DFT results

r²SCAN run on BaAl4 (space group I4/mmm) finished: a-axis lattice constant = 4.567 Å, unit cell dimension c = 11.30 Å, crystallographic density D_x = 3.454 g/cc, average nearest-neighbor distance = 2.868 Å [experiment: a = 4.57, c = 11.25 Å (Al4Ba type), density = 3.54 g/cm³ (X-ray density)]
r²SCAN run on NaLiPd6 (space group C2/m), -1% biaxial strain in the (001) plane finished: a-axis lattice constant = 8.777 Å, lattice constant b = 3.846 Å, unit cell dimension c = 7.857 Å, crystallographic density D_x = 9.296 g/cc, average nearest-neighbor distance = 2.711 Å, min. Li–1NN distance = 2.685 Å
PBEsol run on C15 Laves phase BaPd₂ (space group Fd3̄m) finished: a-axis lattice constant = 7.947 Å, crystallographic density D_x = 9.269 g/cc, average nearest-neighbor distance = 2.971 Å [experiment: a = 7.953 Å (C15 Cu2Mg type)]
PBE run on LuAlO₃ (space group R3m), (0001) in-plane biaxial strain of -1% finished: a-axis lattice constant = 3.349 Å, unit cell dimension c = 17.87 Å, crystallographic density D_x = 7.172 g/cc, average nearest-neighbor distance = 1.949 Å, min. O–1NN distance = 1.865 Å, maximum first-shell bond length around oxygen = 1.936 Å [experiment: unstrained LuAlO3 (perovskite, Pnma): density = 8.34 g/cm³ (single crystal)]
PBEsol run on VOF (space group P2₁/c), -0.5% strain applied along the [001] axis finished: a-axis lattice constant = 5.071 Å, lattice constant b = 4.846 Å, unit cell dimension c = 4.962 Å, crystallographic density D_x = 4.777 g/cc, average nearest-neighbor distance = 2.012 Å, min. O–1NN distance = 1.987 Å [experiment: unstrained VOF (rutile, P42/mnm): density = 4.41 g/cm³ (X-ray density, X-ray cell)]
PBE+U run on BaMn₃Cr₄O₁₂ (space group Im3̄) finished: a-axis lattice constant = 7.552 Å
PBE run on TlGaSe2 (space group I222), +2% uniaxial strain along [010] finished: a-axis lattice constant = 6.781 Å, lattice constant b = 8.073 Å, unit cell dimension c = 8.123 Å, crystallographic density D_x = 6.454 g/cc, average nearest-neighbor distance = 2.722 Å, min. Ga–1NN distance = 2.469 Å [experiment: unstrained TlGaSe2 (C2/c): density = 6.34 g/cm³ (single crystal, 293 K)]
PBEsol run on PVO3 (space group P4mm), at 5 GPa finished: a-axis lattice constant = 3.730 Å, crystallographic density D_x = 3.891 g/cc, average nearest-neighbor distance = 1.838 Å, mean bond length between the V site and its 5 nearest neighbours = 1.890 Å
r²SCAN run on NiSc (space group Pm-3m) finished: a-axis lattice constant = 3.151 Å, crystallographic density D_x = 5.504 g/cc, average nearest-neighbor distance = 2.728 Å, min. Sc–1NN distance = 2.728 Å, maximum first-shell bond length around scandium = 2.728 Å [experiment: a = 3.171 Å (CsCl type)]
PBE run on RuRhCo₂ (space group Cm), (010) in-plane biaxial strain of -2% finished: a-axis lattice constant = 9.286 Å, lattice constant b = 2.697 Å, unit cell dimension c = 4.394 Å, crystallographic density D_x = 11.00 g/cc, average nearest-neighbor distance = 2.510 Å, min. Co–1NN distance = 2.484 Å
PBE run on CaCu2O2 (space group I41/amd), -1% biaxial strain in the (001) plane finished: a-axis lattice constant = 5.285 Å, unit cell dimension c = 9.569 Å, crystallographic density D_x = 4.950 g/cc, average nearest-neighbor distance = 1.944 Å, min. Cu–1NN distance = 1.860 Å, maximum first-shell bond length around copper = 1.860 Å
PBE run on Mg₂GeZnO₄ (space group R3m) finished: a-axis lattice constant = 3.092 Å, unit cell dimension c = 31.07 Å, crystallographic density D_x = 4.852 g/cc, average nearest-neighbor distance = 2.172 Å
PBE run on Ag (space group Fm-3m) finished: a-axis lattice constant = 4.149 Å, crystallographic density D_x = 10.03 g/cc, average nearest-neighbor distance = 2.934 Å [experiment: a = 4.079 Å (fcc, X-ray diffraction), density = 10.5 g/cm³ (pure)]
PBE run on Ge₄Si₃C (space group P3m1) finished: a-axis lattice constant = 3.791 Å, unit cell dimension c = 12.58 Å, crystallographic density D_x = 4.104 g/cc, average nearest-neighbor distance = 2.264 Å
PBE+D3(BJ) run on ordered Bi₂S₁.₅Te₁.₅ (space group R3m) finished: a-axis lattice constant = 4.188 Å, unit cell dimension c = 57.64 Å, crystallographic density D_x = 7.481 g/cc, average nearest-neighbor distance = 2.953 Å
PBEsol run on ScTaO₄ (space group Cmc2₁), (001) in-plane biaxial strain of +3% finished: a-axis lattice constant = 3.830 Å, lattice constant b = 16.15 Å, unit cell dimension c = 5.112 Å, crystallographic density D_x = 6.089 g/cc, average nearest-neighbor distance = 1.969 Å, min. Sc–1NN distance = 2.063 Å
PBEsol run on Ga₃AlP₃As (space group Cm), -3% strain applied along the [010] axis finished: a-axis lattice constant = 12.94 Å, lattice constant b = 3.774 Å, unit cell dimension c = 6.796 Å, crystallographic density D_x = 4.099 g/cc, average nearest-neighbor distance = 2.353 Å, min. Ga–1NN distance = 2.339 Å
r²SCAN run on Li₂AuSb (space group F4̄3m), +1.6% strain applied along the [111] axis finished: a-axis lattice constant = 6.567 Å, crystallographic density D_x = 7.802 g/cc, average nearest-neighbor distance = 2.828 Å, min. Au–1NN distance = 2.825 Å, maximum first-shell bond length around gold = 2.899 Å, mean strain normal to the load axis = -0.284 % [experiment: unstrained Li2AuSb (F-43m): a = 6.442 Å (Li2EX series)]
PBE run on P₂TeO₈ (space group Pnnm), (001) in-plane biaxial strain of +4.5% finished: a-axis lattice constant = 7.357 Å, lattice constant b = 8.106 Å, unit cell dimension c = 5.118 Å, crystallographic density D_x = 3.455 g/cc, average nearest-neighbor distance = 1.589 Å, min. O–1NN distance = 1.459 Å
PBE run on ordered Sn₀.₅Ge₀.₅O₂ (space group Pmmm) finished: a-axis lattice constant = 3.085 Å, lattice constant b = 6.595 Å, unit cell dimension c = 6.642 Å, crystallographic density D_x = 6.274 g/cc, average nearest-neighbor distance = 1.976 Å
PBE run on Al₂TaNbO₈ (space group Cm), (010) in-plane biaxial strain of -2% finished: a-axis lattice constant = 12.01 Å, lattice constant b = 3.852 Å, unit cell dimension c = 6.393 Å, crystallographic density D_x = 5.373 g/cc, average nearest-neighbor distance = 1.856 Å, min. O–1NN distance = 1.790 Å
r²SCAN run on ordered MoS₁.₅Se₀.₅, 2D sheet finished: a-axis lattice constant = 3.217 Å, lattice constant b = 5.567 Å, average nearest-neighbor distance = 2.424 Å, thickness d from the bottommost to the topmost atom = 3.259 Å
PBEsol run on Ni2GeSi (space group P21), -2% biaxial strain in the (001) plane finished: a-axis lattice constant = 4.494 Å, lattice constant b = 4.435 Å, unit cell dimension c = 4.755 Å, crystallographic density D_x = 7.645 g/cc, average nearest-neighbor distance = 2.345 Å, min. Si–1NN distance = 2.320 Å
PBEsol run on TiSi (space group Cmmm), (010) in-plane biaxial strain of +3% finished: a-axis lattice constant = 3.744 Å, lattice constant b = 3.918 Å, unit cell dimension c = 3.903 Å, crystallographic density D_x = 4.407 g/cc, average nearest-neighbor distance = 2.704 Å, min. Ti–1NN distance = 2.704 Å [experiment: unstrained TiSi (Pnma): density = 4.32 g/cm³ (X-ray)]
PBE run on Cs3CoBr5 (space group I4/mcm), +2% biaxial strain in the (001) plane finished: a-axis lattice constant = 10.09 Å, unit cell dimension c = 15.00 Å, crystallographic density D_x = 3.727 g/cc, average nearest-neighbor distance = 2.982 Å, min. Co–1NN distance = 2.401 Å, maximum first-shell bond length around cobalt = 2.401 Å [experiment: unstrained Cs3CoBr5 (tetragonal, I4/mcm): a = 9.62, c = 15.16 Å]
PBE run on SrAgBi (space group P6₃/mmc) finished: a-axis lattice constant = 4.947 Å, unit cell dimension c = 8.756 Å, crystallographic density D_x = 7.239 g/cc, average nearest-neighbor distance = 3.104 Å, min. Ag–1NN distance = 2.856 Å, maximum first-shell bond length around silver = 2.856 Å [experiment: a = 4.876, c = 8.48 Å (BeZrSi type)]
PBE+U run on Co₂NiNb₂O₈ (space group C2/c) finished: a-axis lattice constant = 19.15 Å, lattice constant b = 5.983 Å, unit cell dimension c = 5.178 Å, angle β between the conventional lattice vectors a and c = 91.10 °
r²SCAN run on ordered Ta₀.₄Nb₀.₆N (space group R3̄m), P = 20 GPa finished: a-axis lattice constant = 3.065 Å, unit cell dimension c = 37.49 Å, crystallographic density D_x = 11.61 g/cc, average nearest-neighbor distance = 2.155 Å, min. N–1NN distance = 2.135 Å, maximum first-shell bond length around nitrogen = 2.195 Å
PBEsol run on La₂O₃ (space group P6/mmm), (0001) in-plane biaxial strain of -1% finished: a-axis lattice constant = 6.236 Å, unit cell dimension c = 3.264 Å, crystallographic density D_x = 4.921 g/cc, average nearest-neighbor distance = 2.430 Å, min. O–1NN distance = 2.430 Å, maximum first-shell bond length around oxygen = 2.430 Å [experiment: unstrained La2O3 (P-3m1): density = 6.51 g/cm³ (approximate)]
PBEsol run on anatase HfO₂ (space group I4₁/amd), P = 9 GPa finished: a-axis lattice constant = 3.936 Å, unit cell dimension c = 10.21 Å, crystallographic density D_x = 8.842 g/cc, average nearest-neighbor distance = 2.021 Å [experiment: HfO2 (phase not stated) at ambient pressure: density = 10.2 g/cm³]
PBE run on TiGe₃O₈ (space group C2/m) finished: a-axis lattice constant = 9.041 Å, lattice constant b = 5.871 Å, unit cell dimension c = 4.524 Å, crystallographic density D_x = 5.447 g/cc, average nearest-neighbor distance = 1.912 Å, angle β between the conventional lattice vectors a and c = 90.19 °
PBEsol run on TiCrN₂ (space group P3̄m1), (0001) in-plane biaxial strain of +1% finished: a-axis lattice constant = 2.985 Å, unit cell dimension c = 14.00 Å, crystallographic density D_x = 5.899 g/cc, average nearest-neighbor distance = 2.067 Å, min. Ti–1NN distance = 2.089 Å, maximum first-shell bond length around titanium = 2.113 Å